Computed values

crystal; space group; case; theory; remark; result; experiment
cobalt metagermanate; R-3; -; DFT (r2SCAN); -; "theoretical density 6.07 g/cc; energy relative to the most stable decomposition products 20 meV atom⁻¹; energy of cohesion 4.97 eV/atom"; -
Cu2Fe2O9Sr4; C2/m; -; r2SCAN+rVV10; -; "theoretical density 5.51 g/cc; energy relative to the most stable decomposition products 61 meV atom⁻¹; energy of cohesion 5.20 eV/atom"; -
MnO; P-43m; -; r2SCAN+U; -; "energy gain of noncollinear order over the lowest collinear state 0.0 meV per magnetic atom; energy lowering due to spin noncollinearity with the structure frozen 0.0 meV per magnetic atom; energy lowering from the most stable planar or collinear to a non-coplanar spin structure 0.0 meV per magnetic atom; energy lowering from the trial's own spin structure to the most stable one found, whether collinear or non-collinear 0.0 meV per magnetic atom; net magnetization per magnetic atom after relaxation of the spin directions 2.50 Bohr magnetons; magnetization allowing for noncollinear spins 0.87 T"; -
C3HS5Br; P1; -; r2SCAN+D4; -; "theoretical density 2.41 g/cc; energy relative to the most stable decomposition products 223 meV atom⁻¹"; -
CsCuMn2S3; Fmmm; -; DFT-PBE; -; "largest site-resolved magnetic moment 3.40 Bohr magnetons; magnetization 0.00 T; energy advantage of parallel spin alignment over the best alternative arrangement -579 meV per magnetic atom"; -
strontium metaborate; Aea2; -; r2SCAN+rVV10; -; average volume per atom 12.1 Å³ per atom; SrB2O4 (Pbcn): volume 12.26 Å³/atom (293 K, diffraction)
H2SO4; C2/c; -; r2SCAN+D4; -; calculated smallest direct band-gap energy Eg,dir 7.35 eV; -
hollandite-type KO8Ti4; -; -; DFT (r2SCAN); the magnetic order is undecided; "largest site-resolved magnetic moment 0.18 Bohr magnetons; magnetization 0.08 T; magnitude of the spin polarisation of the Fermi-level density of states 100 %; energy advantage of parallel spin alignment over the best alternative arrangement 4 meV per magnetic atom"; -
TaMn6Ir6; Cmmm; -; DFT (r2SCAN); -; "theoretical density 14.88 g/cc; energy relative to the most stable decomposition products 29 meV atom⁻¹; DOS(EF) 0.50 per eV per atom"; -
wolframite-type iron tungstate; -; -; r2SCAN+U; -; theoretical density 7.46 g/cc; density 7.5 g/cm³
Ge2Mg2Sr; I4/mmm; -; DFT (r2SCAN); -; bulk elastic modulus 51 GPa; -
C2OSi2; R-3m; -; DFT-PBE; -; "theoretical density 3.10 g/cc; energy relative to the most stable decomposition products 225 meV atom⁻¹; energy of cohesion 6.33 eV/atom"; -
HfLi2O6Te; R3; -; hybrid DFT (HSE06); -; calculated smallest direct band-gap energy Eg,dir 5.55 eV; -
InNi2Sc; Fm-3m; -; DFT (r2SCAN); -; "theoretical density 7.65 g/cc; energy relative to the most stable decomposition products 0 meV atom⁻¹; energy of cohesion 4.39 eV/atom; DOS(EF) 0.58 per eV per atom"; -
B5CSc3; P-62m; compare: elements; DFT-PBEsol; -; "volume V from the PBE functional revised for solids (PBEsol) 9.43 Å³ per atom; E_f (PBEsol) -0.864 eV/atom"; -
C2Ga2NbTa3; P3m1; -; DFT (r2SCAN); -; net spin moment 0.00 Bohr magnetons per atom; -
barium platinate; Pm-3m; -; hybrid DFT (HSE06); -; net spin moment 0.00 Bohr magnetons per atom; -
AgBaO3; Pm-3m; -; DFT (r2SCAN); -; net spin moment 0.00 Bohr magnetons per atom; -
F2O5Si3; Ama2; -; DD-RSH-CAM; -; calculated VBM–CBM gap 12.75 eV; -
B7PRu8; Pmm2; -; DFT (r2SCAN); -; "theoretical density 9.06 g/cc; energy of cohesion 6.43 eV/atom; DOS(EF) 0.301 per eV per atom"; -
AlCoSc; R-3m; -; DFT (r2SCAN); -; average volume per atom 15.7 Å³ per atom; -
EuNi2Ge2; I4/mmm; -; DFT-PBE; -; net spin moment 0.00 Bohr magnetons per atom; -
CuFePbS3; Cc; -; DFT (r2SCAN); -; average volume per atom 22.1 Å³ per atom; -
Ba3Mg2(CO3)4(C2O4); P-1; -; PBE0; -; average volume per atom 12.7 Å³ per atom; -
OSb2Sc4; I4/mmm; -; DFT (r2SCAN); -; "theoretical density 5.21 g/cc; energy relative to the most stable decomposition products 89 meV atom⁻¹; energy of cohesion 5.01 eV/atom; DOS(EF) 0.53 per eV per atom"; -
yttrium manganite; P63cm; -; DFT (r2SCAN); -; average volume per atom 12.3 Å³ per atom; volume 12.49 Å³/atom (diffraction)
C2LiNSr; P1; spin-restricted; DFT (r2SCAN); -; ΔEf -0.46 eV/atom; -
CsMo2NbTe3; P21/m; -; hybrid DFT (HSE06); -; calculated smallest direct band-gap energy Eg,dir 0.44 eV; -
HfPt; Pmma; -; DFT-PBE; -; ΔEf -0.97 eV/atom; HfPt (phase not stated): formation enthalpy -226.7 kJ/mol (crystal structure not reported)
AsBaFZn; P4/nmm; -; DFT (r2SCAN); -; average volume per atom 21.4 Å³ per atom; -
Rb3Se5Ta; P63/m; -; r2SCAN+rVV10; -; ΔEf -1.13 eV/atom; -
chalcopyrite copper aluminum disulfide; I-42d; -; DFT (r2SCAN); -; bulk elastic modulus 88 GPa; bulk modulus 99 GPa (chalcopyrite)